- PoAlGaS4 (I-4): BLYP computed direct band gap 2.064 eV
- Se (Cmcm): B1WC computed direct band gap 1.654 eV [experiment: Se (P3221): smallest direct gap = 1.95 eV (at an unstated temperature)]
- Lu4S2TeSeH4 (C2/m): DD-r²SCANH computed direct band gap 2.936 eV
- BeZn4SeTe4 (Imm2), +0.75% biaxial strain in the (001) plane: vdW-DF3-opt1 computed direct band gap 1.295 eV
- Ca2Sb2O7 (C2/m): DFT-HSE06 computed direct band gap 4.531 eV
- CaAl2Ge2O8 (P-3): DFT-HSE06 computed direct band gap 5.795 eV
- Cs2Zn2SnTe4 (C2/m): DD-RSH-CAM computed direct band gap 1.803 eV
- Sc3InAl2N6 (P-3m1): DD-RSH-CAM computed direct band gap 3.699 eV
- Ga5Sb2As3 (I-4m2): DFT-r2SCAN computed direct band gap 0.445 eV [experiment: GaAs0.6Sb0.4 (alloy, F-43m): band gap = 0.95 eV (298 K, E0 transition; flash-evaporated films and bulk samples, optical measurement)]
- Ga3Al5Sb8 (R3m): DFT-HSE06 computed direct band gap 1.125 eV
- Ga4AlP3As2 (Imm2): evGW@r²SCAN computed direct band gap 2.137 eV
- RbBiSeTe (R3m), on the lattice of RbBiSTe: DFT-HSE06 computed direct band gap 2.018 eV